We ran r2SCAN on Ga2TaBiO8 in Cmmm (remark: doubtful) and found that its average high-frequency dielectric constant is 5.541 and its zero-frequency electronic refractive index (directional average) is 2.354. When Hf₂PbCaO₆ in Imm2, No. 44 is calculated with DD-r²SCANH, the theoretical Eg is 5.1 eV. When TiZr₂S₃H₃Cl₃ in Cm, No. 8 is calculated with r²SCAN+D3(BJ), the average volume per atom is 16 A^3/atom. When Cd₃MgSeTe₂S in Pm, No. 6 is calculated with r2SCAN, the formation energy from the elements is -0.8 eV/atom. We ran PBEsol on NbTl₂FrS₄ in I4̄2m, No. 121 and found that its formation energy from the elements is -0.8 eV/atom. When Tl₂Al₂OSe₃ in P3m1, No. 156 is calculated with MACE-MPA-0 (machine-learned potential), the formation energy from the elements is -0.8 eV/atom. When AlGaInP₃ in Imm2, No. 44 is calculated with MS2, the theoretical Eg is 1.9 eV. When chalcopyrite AlAgS₂ in I4̄2d, No. 122 is calculated with HSE06, the theoretical Eg is 3.2 eV. Experiment gives it a band gap of 3.13 eV (single crystal, room-temperature gap). We ran PET-MAD-S 1.6+D3(BJ) (machine-learned potential) on TeS₂ in C2, No. 5 (remark: doubtful: it relaxed to a cell whose proportions differ from the given one's by over 8%) and found that its average volume per atom is 26 A^3/atom. When BiAu₄Ca₄Sb₃ in P4̄3m, No. 215 is calculated with r2SCAN, the average volume per atom is 26 A^3/atom. We ran RPA@r²SCAN on SnSSe in P3m1, No. 156 and found that its formation energy from the elements is -0.5 eV/atom. When CaF₂ in P6̄2m, No. 189 is calculated with HSE06+BSE, the binding energy of the first direct exciton is 1.399 eV, the energy of the lowest optically active exciton is 7.974 eV and the index of refraction at 589 nm (excitons included) is 1.618. In experiments on CaF2 (Fm-3m), the exciton binding energy is 1 eV (single crystal, from exciton peak to conduction band bottom, spectra accuracy about 0.6 eV, X-ray emission/quantum yield spectra) and the refractive index is 1.434 (at 589 nm). When In₂MgSe₄ in I4̄2m, No. 121 is calculated with r2SCAN, the volumetric mass density is 4.710 g/cc, the mean NN distance is 2.589 angstrom, the lattice parameter a is 5.816 angstrom, the c is 11.88 angstrom and the average of the 4 shortest interatomic distances from the In site is 2.608 angstrom. We ran PBEsol on BeO₂ in Pa3̄, No. 205 and found that its minimum optical phonon frequency ω_min at the Γ point (imaginary modes negative) is 375.0 cm^-1, its average high-frequency dielectric constant is 3.839, its κl,avg (300 K) is 28.76 W m⁻¹ K⁻¹, its κl,avg (300 K, no isotope scattering) is 28.81 W m⁻¹ K⁻¹, its zero-frequency electronic refractive index (directional average) is 1.959 and its Δn (ne − no) is 0.000. We ran HSE06 on AlV₂C MAX phase (-1.5% biaxial strain in the (11-20) plane) and found that its minimum optical phonon frequency ω_min at the Γ point (imaginary modes negative) is 120.3 cm^-1. When TiVN in P4/nmm is calculated with MACE-MPA-0 (machine-learned potential), the elastic tensor component C44 is 105.9 GPa, the Poisson's ratio (Hill) is 0.264, the longitudinal sound velocity vl (polycrystalline) is 8.085 km/s, the shear sound speed (polycrystalline) is 4.576 km/s and the Debye temperature derived from elastic moduli is 681.1 K. When Al₂Ru₃Ta in P4/mmm, No. 123 (on the lattice of TaRu3In2) is calculated with HSE06, the density of states within about 0.2 eV of the Fermi energy is 0.259 states/eV per atom. We ran rev-vdW-DF2 on ZrTeHBr in R3m, No. 160 (remark: without LO-TO splitting) and found that its highest Γ-point phonon frequency is 1055 cm^-1. We ran PBEsol on BiInCdMg in Pmmm, No. 47 and found that its bulk elastic modulus is 48 GPa. We ran PBEsol on Ag₂SbGaO₄ in P3̄m1, No. 164 and found that its bulk elastic modulus is 113 GPa. When In₂Al₂PAs₃ in C2/m, No. 12 (+3.6% biaxial strain in the (001) plane, other dimensions held) is calculated with r2SCAN (remark: without LO-TO splitting), the highest Γ-point phonon frequency is 217 cm^-1. We ran r2SCAN on PbO2 in C2/m (+3% uniaxial strain along [010]) (remark: without LO-TO splitting) and found that its highest Γ-point phonon frequency is 634 cm^-1. Experiment gives unstrained PbO2 (P42/mnm) a highest zone-centre phonon of 653 cm⁻¹ (Raman). We ran PBEsol on Fe₆MoCr₂Si₃ in Immm, No. 71 and found that its volumetric mass density is 7.838 g/cc, its mean NN distance is 2.394 angstrom, its lattice parameter a is 3.999 angstrom, its lattice parameter b is 5.478 angstrom, its c is 11.98 angstrom and its average distance between Cr and its 8 nearest neighbours is 2.412 angstrom. We ran r2SCAN on Al₅GaP₅As in Cm, No. 8 (at 1 GPa) and found that its static relative permittivity is 10.